| compound | symmetry | case | method | remark | result | experiment |
|---|---|---|---|---|---|---|
| MnS2 | Pa-3, cubic | -2.25% strain applied along the [111] axis | DFT-PBEsol | - | DOS near E_F (about ±0.4 eV) 0.637 states/eV per atom; electron spin polarization in an energy window around E_F -94.31 %; highest spin magnetic moment among all atomic sites 1.124 Bohr magnetons; strain-induced change in total energy 4.587 meV atom⁻¹; applied uniaxial stress (σ > 0 for tension) -4.606 GPa | unstrained MnS2 (pyrite, Pa-3): ordered moment 5 μB (for Mn) |
| BaCa2F6 | P-3m1 | on the lattice of SrCa2F6 | DFT-PBEsol | - | avg. NN distance r_NN 2.303 Å; average Ba-site bond length (8 nearest neighbors) 2.532 Å | - |
| NbTiReWS8 | Pmm2, orthorhombic | - | r²SCAN+rVV10 | - | DOS near E_F (about ±0.4 eV) 0.438 states/eV per atom | - |
| plattnerite (PbO2) | - | - | LAK | - | volume 14.6 Å³/atom | volume 13.88 Å³/atom (diffraction) |
| AuAg2Cu2In7 | P2, monoclinic | - | DFT (r2SCAN) | - | min. Au–1NN distance 2.822 Å; maximum first-shell Au–neighbour separation r_max 3.645 Å | - |
| zinc-blende CdS | F-43m | - | DFT-PBE | - | Voigt–Reuss–Hill shear modulus 17.35 GPa; isotropic Young's modulus in the Voigt–Reuss–Hill (VRH) scheme 47.00 GPa; elastic constant C11 66.84 GPa; elastic constant C12 47.38 GPa; elastic constant C44 25.54 GPa | CdS (hexagonal, P63mc): shear modulus 15 GPa (293 K, polycrystal average from single-crystal data), Young's modulus 42 GPa (293 K, polycrystal average from single-crystal data) |
| BaTiO3 | Cmcm, orthorhombic | at p = 4 GPa | SevenNet-0 (machine-learned potential) | - | volume 13.2 Å³/atom | BaTiO3 (R3m) at ambient pressure: volume 12.85 Å³/atom (diffraction) |
| CrZrN2 | P4/mmm, tetragonal | - | DFT-PBEsol | - | theoretical energy band gap 0.00 eV | - |
| Mg3Zn2O5 | R-3m, rhombohedral | - | DFT-PBEsol | - | bulk modulus B 168 GPa | - |
| ZrGeSiO6 | P2, monoclinic | - | DFT-PBE | - | density ρ 2.856 g cm⁻³; avg. NN distance r_NN 1.708 Å; lattice parameter a 5.357 Å; b 6.167 Å; lattice constant c 5.690 Å; lattice parameter β (conventional cell) 117.1 ° | - |
| V2AlC MAX phase | - | +1% equibiaxial strain in (0001) | PET-OMAD-S (machine-learned potential) | - | volume 11.8 Å³/atom | - |
| Al3V3N8 | P-6, hexagonal | +1.6% [1-100] uniaxial strain, lateral dimensions fixed | DFT-PBE | doubtful | DOS near E_F (about ±0.4 eV) 0.165 states/eV per atom | - |
| Al2NP | P-6m2, hexagonal | - | rVV10 | without LO-TO splitting | highest optical phonon frequency at Γ 711 cm⁻¹ | - |
| ZrSi5N8 | I-4, tetragonal | +1.5% biaxial (001) strain at constant perpendicular cell length | DFT (LDA) | doubtful | conduction-band effective mass 1.10 mₑ | - |
| Mg2CdZnS4 | Pm, monoclinic | +1.5% equibiaxial strain in (010) | HSE06@PBE | - | theoretical energy band gap 3.01 eV | - |
| β-Mg2P2O7 | C2/m, monoclinic | +1.6% equibiaxial strain in (001) | DFT-PBEsol | - | conduction-band effective mass 0.46 mₑ | - |
| Ag5NiSn2 | Pmmn, orthorhombic | -0.8% equibiaxial strain in (100) | DFT-PBEsol | - | maximum first-shell Ag–neighbour separation r_max 3.053 Å; perpendicular strain ε_⊥ along the (100) normal 0.876 % | - |
| zeta′-Au5Sn | - | +0.8% equibiaxial strain in (10-10) | DFT (r2SCAN) | - | DOS near E_F (about ±0.2 eV) 0.262 states/eV per atom; average in-plane stress (σ_xx + σ_yy)/2 (tensile > 0) 0.777 GPa | - |
| Hg6Si2O7 | C2/m, monoclinic | -1% strain applied along the [010] axis | DFT-PBE | - | hole conductivity effective mass (directional harmonic mean) 0.679 mₑ | - |
| BaSrHfTiO6 | Pmmm | +2% biaxial strain in the (100) plane | PET-OMAD-S (machine-learned potential) | - | volume 13.5 Å³/atom | - |
| LaF3 | P-3m1 | at 12 GPa | DFT-PBEsol | - | softest optical mode frequency at q = 0 (negative if unstable) 72.05 cm⁻¹ | - |
| MnFePt2 | Pmmm, orthorhombic | - | optB86b-vdW | - | theoretical energy band gap 0.00 eV | - |
| Na2CuP | Cmcm, orthorhombic | +1.2% strain applied along the [100] axis | PBEsol+D3(BJ) | - | theoretical energy band gap 0.59 eV | - |
| TiMnS4 | P2_1/c, monoclinic | - | DFT (LDA) | - | DOS near E_F (about ±0.4 eV) 0.800 states/eV per atom; electron spin polarization in an energy window around E_F -27.47 %; highest spin magnetic moment among all atomic sites 1.265 Bohr magnetons | - |
| PbSnSSe | R3m | at 3 GPa | DFT (r2SCAN) | - | volume 25.5 Å³/atom | - |
| LiTi2Se4 | Fd-3m, cubic | - | TPSS | doubtful | DOS near E_F (about ±0.4 eV) 0.539 states/eV per atom | - |
| InB2AlP4 | Amm2, orthorhombic | +2% [001] uniaxial strain, lateral dimensions fixed | DFT-PBEsol | - | softest optical mode frequency at q = 0 (negative if unstable) 58.11 cm⁻¹ | - |
| Li5Fe2V5O12 | C2 | - | DFT (r2SCAN) | - | highest spin magnetic moment among all atomic sites 3.810 Bohr magnetons | - |
| K2Ba3Sr3 | R3m | - | SevenNet-0 (machine-learned potential) | - | elastic constant C44 4.66 GPa | - |
| In2SeS | P-6m2, hexagonal | - | PBE+D3(BJ) | - | hole conductivity effective mass (directional harmonic mean) 0.175 mₑ; Voigt–Reuss–Hill shear modulus 14.92 GPa; isotropic Young's modulus in the Voigt–Reuss–Hill (VRH) scheme 38.07 GPa; elastic constant C11 67.41 GPa; elastic constant C12 22.46 GPa | - |
| NiPt3Si4 | Pm, monoclinic | - | SevenNet-0 (machine-learned potential) | - | bulk modulus B 163 GPa | - |
| Mo4Cr4CN7 | P3m1, trigonal | +2.4% equibiaxial strain in (0001) | DFT-PBEsol | doubtful | DOS near E_F (about ±0.4 eV) 0.614 states/eV per atom | - |